{"compound": "CsCl-type TmCd", "method": "HSEsol", "elastic constant C33 [GPa]": 92.3, "elastic constant C44 [GPa]": 57.1, "elastic constant C66 [GPa]": 57.1}
{"compound": "V2GeC", "space_group": "P63/mmc", "method": "HSEsol", "elastic constant C33 [GPa]": 363, "elastic constant C44 [GPa]": 203, "elastic constant C66 [GPa]": 94.4}
{"compound": "CoBr2", "space_group": "P-3m1", "method": "r2SCAN+rVV10", "elastic constant C33 [GPa]": 28.2, "elastic constant C44 [GPa]": 7.0, "elastic constant C66 [GPa]": 23.1}
{"compound": "SrGeO3", "space_group": "Pm-3m", "method": "r2SCAN+rVV10", "elastic constant C33 [GPa]": 343, "elastic constant C44 [GPa]": 166, "elastic constant C66 [GPa]": 166}
{"compound": "cubic RbBH4", "space_group": "F-43m", "method": "HSEsol", "elastic constant C33 [GPa]": 33.2, "elastic constant C44 [GPa]": 5.9, "elastic constant C66 [GPa]": 5.9}
{"compound": "chalcopyrite CdSiP2", "method": "LAK", "elastic constant C33 [GPa]": 109, "elastic constant C44 [GPa]": 59.5, "elastic constant C66 [GPa]": 54.8}
{"compound": "hcp Re", "measured": "C33 = 682.7 GPa (single crystal, 298 K, adiabatic), C44 = 168.5 GPa (hexagonal, single crystal, 293 K, ultrasonic), C66 = 171.4 GPa (hexagonal, single crystal, 298 K)", "method": "revPBE", "elastic constant C33 [GPa]": 655, "elastic constant C44 [GPa]": 151, "elastic constant C66 [GPa]": 169}
{"compound": "rhombohedral Sb2Te3", "method": "MS2", "elastic constant C33 [GPa]": 1.8, "elastic constant C44 [GPa]": 12.3, "elastic constant C66 [GPa]": 24.5}
{"compound": "wurtzite GaN", "measured": "C33 = 398 GPa (wurtzite), C44 = 105 GPa (wurtzite), C66 = 115.4 GPa (wurtzite, 0 K, antenna-transmission acoustic resonance)", "method": "PBE", "elastic constant C33 [GPa]": 357, "elastic constant C44 [GPa]": 89.4, "elastic constant C66 [GPa]": 106}
{"compound": "rock-salt LiBr", "space_group": "Fm-3m", "measured": "C44 = 19.1 GPa (single crystal, 298 K)", "method": "revPBE", "elastic constant C33 [GPa]": 33.8, "elastic constant C44 [GPa]": 17.9, "elastic constant C66 [GPa]": 17.9}
{"compound": "Bi2MnTe4", "space_group": "R-3m", "method": "LAK", "elastic constant C33 [GPa]": 29.3, "elastic constant C44 [GPa]": 9.3, "elastic constant C66 [GPa]": 14.0}
{"compound": "2H-MoSe2", "space_group": "P63/mmc", "measured": "C33 = 54.9 GPa (femtosecond pump-probe), C44 = 17.75 GPa (Raman spectroscopy), C66 = 71 GPa (single crystal, micro-Brillouin light scattering)", "method": "PBE+D3", "elastic constant C33 [GPa]": 64.4, "elastic constant C44 [GPa]": 22.0, "elastic constant C66 [GPa]": 72.3}
{"compound": "hcp Co", "measured": "C33 = 358.1 GPa (hcp), C44 = 75.5 GPa (single crystal, 300 K), C66 = 71 GPa (hcp, 298 K)", "method": "OFR2", "elastic constant C33 [GPa]": 458, "elastic constant C44 [GPa]": 106, "elastic constant C66 [GPa]": 96.9}
{"compound": "CuMnO2", "space_group": "C2/m", "method": "AM05", "elastic constant C33 [GPa]": 369, "elastic constant C44 [GPa]": 29.3, "elastic constant C66 [GPa]": 38.4}
{"compound": "Mg10Si3O14(OH)4", "space_group": "Pnn2", "method": "revPBE+D3", "elastic constant C33 [GPa]": 276, "elastic constant C44 [GPa]": 90.3, "elastic constant C66 [GPa]": 90.3}
{"compound": "corundum (Al2O3)", "measured": "C33 = 498.1 GPa (sapphire, single crystal, 293 K, synthetic, ultrasonic), C44 = 147.39 GPa (trigonal, single crystal, 300 K), C66 = 170.5 GPa (corundum, single crystal)", "method": "r2SCAN", "elastic constant C33 [GPa]": 509, "elastic constant C44 [GPa]": 153, "elastic constant C66 [GPa]": 171}